DFT results

tetragonal ordered PbS0.25Se0.5Te0.25 (P-4m2) by ωB97X → theoretical band gap 4.37 eV
monoclinic C10H10Cl4N2Pt (C2/m) by rVV10 (remark: doubtful) → directionally averaged hole effective mass (harmonic mean) 4.553 mₑ
orthorhombic Nb2CoRu3 (Cmmm) by PBEsol → average volume per atom 14.1 Å^3/atom
rhombohedral V3Ru4Zn (R-3m) by HSE06 → average volume per atom 13.1 Å^3/atom
monoclinic SnC2O4 (C2/c), (001)-plane biaxial strain: -0.5% by r²SCAN+rVV10 → theoretical band gap 2.72 eV
C16H24Br4CuN2 (C2) by TPSSh → maximum local spin moment 0.491 Bohr magnetons
monoclinic RbCuAg2Se2 (C2/m) by PET-OMat-S (machine-learned potential) → formation energy per atom -0.46 eV per atom
MgSiN2 (Cm) by PBEsol → Debye temperature ΘD from the average sound velocity 830.4 K [measured: MgSiN2 (Pna21): Debye temperature 900 K (polycrystal, from elastic constants)]
Ni4AgSe8 (F-43m), +0.8% uniaxial strain along [111] by MS0 → theoretical band gap 0.00 eV
rhombohedral Al3Ga4P6As (R3m) by r²SCAN0 → theoretical direct band gap 3.249 eV
X2 phase Y2SiO5, +1.5% biaxial strain parallel to (010), zero out-of-plane strain by CAM-B3LYP → theoretical band gap 9.55 eV [measured: unstrained Y2SiO5 (C2/c): optical gap 6.69 eV (8 K)]
rhombohedral BaSiO3 (R-3m), (0001)-plane biaxial strain: -1.5% by PBEsol → directionally averaged hole effective mass (harmonic mean) 2.024 mₑ, average in-plane stress (tensile positive) -5.852 GPa
tetragonal ordered Sn0.5Ge0.5O2 (I-4) by RPA@r²SCAN → formation energy per atom -1.64 eV per atom
triclinic C16H20S2 (P-1), under an applied pressure of 4 GPa by rVV10 → average volume per atom 7.7 Å^3/atom
Mg3CdSn2Se6 (P4mm) by r2SCAN → density of electronic states g(E) within roughly 0.4 eV on either side of the Fermi level 0.075 states/eV per atom
hexagonal ordered Sn2CTe0.5Se0.5 (P-6m2), under an applied pressure of 9 GPa by HSE06 (remark: doubtful) → density of electronic states g(E) within roughly 0.2 eV on either side of the Fermi level 0.273 states/eV per atom
monoclinic C2H12Ga2N2 (P2_1/c), sheared by +0.75% between the [001] and [010] axes by rMS-RPBEl → effective mass of electrons 1.08 mₑ
orthorhombic Mg2In4AlZnSn4 (I222), (010)-plane biaxial strain: -1% by r2SCAN (remark: doubtful) → energy relative to the unstrained structure 1.542 meV atom⁻¹
monoclinic TaPt2Se3Te3 (Cm), under an applied pressure of 2 GPa by r²SCAN+D3(BJ) → first-shell Ta bond distance (max.) 2.823 Å, volume change -5.366 %
tetragonal YSc4Ru5 (P4/mmm) by MACE-MPA-0 (machine-learned potential) → formation energy per atom -0.46 eV per atom
orthorhombic MoCu3RuNi3 (Amm2) by PBEsol → density of electronic states g(E) within roughly 0.4 eV on either side of the Fermi level 1.062 states/eV per atom, spin polarisation near the Fermi level -7.38 %, maximum local spin moment 0.621 Bohr magnetons, E − E(Pmm2 ordering) -21.76 meV atom⁻¹
tetragonal ordered AlAs0.75Sb0.25 (P-4m2) by MACE-MPA-0+D3(BJ) (machine-learned potential) → average volume per atom 24.0 Å^3/atom
orthorhombic Mn3Sn2 (Pnma), -2.25% biaxial strain parallel to (001), zero out-of-plane strain by r2SCAN → density of electronic states g(E) within roughly 0.4 eV on either side of the Fermi level 0.674 states/eV per atom, spin polarisation near the Fermi level -26.93 %, maximum local spin moment 3.061 Bohr magnetons [measured: unstrained Mn3Sn2 (Pnma): ordered moment 2.3 μB (powder, for Mn, neutron diffraction at low temperature)]
rhombohedral MgMnIr2 (R-3m) by AM05 → density of electronic states g(E) within roughly 0.4 eV on either side of the Fermi level 0.598 states/eV per atom, maximum local spin moment 3.113 Bohr magnetons
rhombohedral PuCo3 (R-3m) by N12 → theoretical band gap 0.00 eV
monoclinic Sr2PtI (P2_1/m) by PET-OMat-S (machine-learned potential) → lowest zone-centre optic mode frequency (negative when imaginary) 45.07 cm⁻¹
monoclinic ordered Pb3Zn2SeTe0.5S3.5 (Pm) by HSE06 → theoretical band gap 1.36 eV
orthorhombic Mg2Pb3Se3S2 (Imm2), +0.75% uniaxial deformation along [100] by r2SCAN → theoretical band gap 1.07 eV
orthorhombic ZnP2 (Pna2_1), under an applied pressure of 10 GPa by HSE06 → theoretical direct band gap 2.600 eV, directionally averaged hole effective mass (harmonic mean) 0.375 mₑ [measured: ZnP2 (P21/c) at ambient pressure: hole mass 4.27 m_e (along a, exciton reflectivity and transmission spectra); ZnP2 (P43212) at ambient pressure: smallest direct gap 2.46 eV (at an unstated temperature)]
orthorhombic GeSe2 (Fdd2), +2.4% biaxial strain parallel to (100), zero out-of-plane strain by r2SCAN → avg. NN distance rNN 2.376 Å, shortest Se–neighbor distance in the first coordination shell 2.372 Å, first-shell Se bond distance (max.) 2.391 Å
CsMg4PAs2 (P4/mmm) by AM05 → directionally averaged hole effective mass (harmonic mean) 1.044 mₑ, GH 21.20 GPa, VRH Young's modulus 51.20 GPa, stiffness matrix element C11 82.28 GPa, stiffness matrix element C12 15.58 GPa
tetragonal CsBe4As3 (P4/mmm) by PBEsol → Debye temperature ΘD from the average sound velocity 357.4 K